Calculated properties

Formula & Space group & measured & Theory & Calculated energy band gap [eV] \\
\hline
Cs2PS5 & P-1 & - & HSE06 hybrid DFT & 3.24 \\
CsCdZnCl$_5$ & C2/c & - & HSE06 hybrid DFT & 4.74 \\
C$_8$H$_{14}$CdO$_{12}$ & P-1 & - & HSE06 hybrid DFT & 4.55 \\
Janus SnSeS & P3m1 & SnSeS (alloy, P-3m1): band gap 1.59 eV (nanostructure, diffuse reflectance) & HSE06 hybrid DFT & 1.62 \\
La$_2$GeTe & R-3m & - & HSE06 hybrid DFT & 0.00 \\
Sr$_2$Cu$_2$Zn$_3$ & C2/m & - & r2SCAN meta-GGA & 0.00 \\
MgTi$_2$O$_4$ & P2$_1$ & - & HSE06 hybrid DFT & 2.12 \\
C$_{11}$H$_{10}$N$_2$O & Cc & - & HSE06 hybrid DFT & 4.58 \\
SrRuPF & P4/nmm & - & r2SCAN meta-GGA & 0.00 \\
Li$_9$Mg$_3$(PO$_4$)$_4$F$_3$ & P6$_3$ & - & HSE06 hybrid DFT & 7.68 \\
Rb$_2$PtF$_6$ & P-3m1 & - & GW (G0W0@r2SCAN) & 7.11 \\
PbCdNiO$_4$ & Imma & - & HSE06 hybrid DFT & 1.23 \\